r2SCAN+U predicts that WReO$_6$ (space group Fm$\bar{3}$m) (without spin polarization) has a modulus of elasticity in shear of 138 GPa and an E-modulus of 351 GPa. r2SCAN meta-GGA gives SrMn$_2$Co$_2$Al$_2$Ge$_2$ (space group P4mm) a spin polarisation of the current along its most favourable direction of 9 %, a max. AM spin splitting of 0.68 eV, an average altermagnetic spin splitting of 0.173 eV and an energy of the lowest non-altermagnetic order relative to the lowest altermagnetic order of 0.0 meV per magnetic atom. PBEsol+DMFT at 600 K with a fixed double counting, paramagnetic predicts that Co$_4$Ni$_8$Zn$_3$Ga (space group P4/mmm) has a DMFT bandgap E$_g$ in the PM phase of 0.0 eV, a ratio of the DMFT effective mass to the band mass of 2.70, a DMFT-calculated electronic heat capacity coefficient per f.u. of 262.3 mJ/(mol K²), a largest equal-time local moment along one axis in DMFT of 1.70 μB and a largest PM-state long-lived site magnetic moment along one axis calculated with DMFT of 1.30 μB. r2SCAN meta-GGA predicts that La2Sc3Ni5 (space group P63/mmc) has a density of 5.81 g/cm³, a decomposition energy ΔE$_d$ (compound minus competing phases) of 171 meV atom⁻¹, a cohesive energy E$_c$ of 4.55 eV/atom and a D(E$_F$) of 0.67 per eV per atom. HSE06 hybrid DFT gives Na$_3$MoN$_3$ (space group Cmc2$_1$) a calculated energy gap of 2.40 eV. r2SCAN+DMFT at 600 K with a fixed double counting predicts that L21 Ni$_2$FeGa (double counting: fixed, bands: r2scan, kelvin: 600) has a share of the density of states projected onto magnetic ions at the poorer gap edge in dynamical mean-field theory (0 if there is no gap or a wide band sets it) of 0.00 % and a mean persistent Fe moment (DMFT) of 2.48 μB. r2SCAN meta-GGA gives NiS$_2$ (nickel disulfide) (space group Pnnm) an average volume per atom of 15.6 Å3/atom. In experiments on NiS2 (Pa-3), the volume is 15.33 Å³/atom (diffraction). r2SCAN+rVV10 predicts that GeS$_4$ (space group I$\bar{4}$c2) has an E$_{form}$ of -0.15 eV/atom. r2SCAN meta-GGA predicts that MgMoN$_2$ (space group P$\bar{6}$m2) has a compression modulus of 258 GPa. HSE06 hybrid DFT predicts that CaZnS$_2$ (space group P3m1) has a calculated smallest direct gap of 2.86 eV. r2SCAN+rVV10 predicts that Ga$_4$Se$_3$S (space group P3m1) has an average volume per atom of 23.7 Å3/atom. r2SCAN meta-GGA predicts that Ba$_3$HfSe$_5$ (space group C2/c) has a calculated energy gap of 1.91 eV.